First-principles data

AsBrMn2 (P3m1), external pressure of 3 GPa by HSE06 => net magnetic moment μ 0.0 μB/atom
copper iron selenide (CuFeSe2) (P3m1), +1.5% (0001) biaxial strain by PBEsol => net magnetic moment μ 0.9 μB/atom
manganese sulfide (MnS) (R-3m) by PW91 => net magnetic moment μ 0.0 μB/atom
Fe5Rh4Cu (P4/m) by PBEsol => net magnetic moment μ 1.9 μB/atom
BiNi2Y5 (I4/mcm) by PBE => net magnetic moment μ 0.0 μB/atom
SbVS4 (P-6m2) by HSE06 => net magnetic moment μ 0.2 μB/atom
CaO6Ti3 (P4/mmm), using the BaTi3O6 cell parameters by vdW-DF-cx => net magnetic moment μ 0.2 μB/atom
O5VW (I4mm) by PBE (remark: doubtful) => net magnetic moment μ 0.0 μB/atom
Al4CoFe2Rh (P4/mmm) by PBE => net magnetic moment μ 0.1 μB/atom
O3TiY (Pm-3m), using the YAlO3 cell parameters by PBE => net magnetic moment μ 0.0 μB/atom; vs lab value: unstrained O3TiY (orthorhombic GdFeO3-type perovskite, Pnma): saturation moment per atom = 0.16 μB (single crystal, magnetometry)
Ta7Mn3B8 (P6/mmm) by PBE => net magnetic moment μ 0.1 μB/atom
Ni3Cu (I4/mmm) by PBE => net magnetic moment μ 0.4 μB/atom
CoMo (Pm-3m) by r2SCAN => net magnetic moment μ 1.2 μB/atom
V3Ta3C4 (P-3m1), at 5 GPa by PBEsol => net magnetic moment μ 0.1 μB/atom
GdHgMgPt (F-43m), external pressure of 4.5 GPa by r2SCAN => net magnetic moment μ 1.8 μB/atom
FeHO2 (Cmcm), C2/m starting geometry by PBE => net magnetic moment μ 1.1 μB/atom
AuMn2Zn (P4/mmm), uniaxial strain ε = -2.25% along [001] by PBE => net magnetic moment μ 0.0 μB/atom
LaMnSi2 (Cmcm), +2.4% biaxial strain in the (100) plane by RPBE => net magnetic moment μ 0.5 μB/atom; vs lab value: unstrained LaMnSi2 (Cmcm): saturation moment per atom = 0.45 μB (powder, 4.2 K, magnetisation extrapolated to infinite field)
HfO4V (Cmmm) by PBE+U => net magnetic moment μ 0.2 μB/atom
FeMnNi6 (Cmmm), +3% biaxial strain in (001), no Poisson relaxation by PBEsol => net magnetic moment μ 1.2 μB/atom
CaCo2O7Sb2 (C2) by r2SCAN => net magnetic moment μ 0.0 μB/atom
MoSe6TaV2 (R3), +1.5% (0001) biaxial strain by PBE (remark: doubtful: the smearing may have much effect on the result) => net magnetic moment μ 0.3 μB/atom
fcc cobalt by PBEsol => net magnetic moment μ 1.7 μB/atom; vs lab value: saturation moment per atom = 1.7 μB (fcc, approximate value)
CrF6Rb2Tl (Fm-3m) by r2SCAN => net magnetic moment μ 0.3 μB/atom